First-principles data

With HSE06, we obtain for InZrCu$_{4}$ (space group F$\bar{4}$3m, No. 216) a volume per atom of 14.9 Å^3/atom. With r2SCAN+SOC, we obtain for TaTiSi$_{2}$As$_{2}$ (space group P4mm, No. 99) a volume per atom of 15.9 Å^3/atom. With PBEsol+SOC, we obtain for CsHO (space group Cmc2$_{1}$, No. 36) a volume per atom of 17.5 Å^3/atom. Calculations on t-LaVO$_{4}$ with OFR2 yield a volume per atom of 14.9 Å^3/atom. As measured, LaVO4 (P21/c) has a volume of 13.91 Å³/atom (diffraction). With mBEEF, we obtain for RbAuTe (space group P6$_{3}$/mmc, No. 194) a volume per atom of 34.2 Å^3/atom. Measurements on it find a volume of 32.81 Å³/atom (diffraction). Calculations on BeCdGe$_{2}$P$_{4}$ (space group I$\bar{4}$, No. 82) with MACE-MPA-0 (machine-learned potential) yield a volume per atom of 20.3 Å^3/atom. With SOGGA, we obtain for CoPt2Cu3 (space group Cmcm) a volume per atom of 12.5 Å^3/atom. Calculations on berndtite (SnS$_{2}$) (space group P$\bar{3}$m1, No. 164) (at p = 3 GPa) with r2SCAN+D3(BJ) yield a volume per atom of 21.2 Å^3/atom.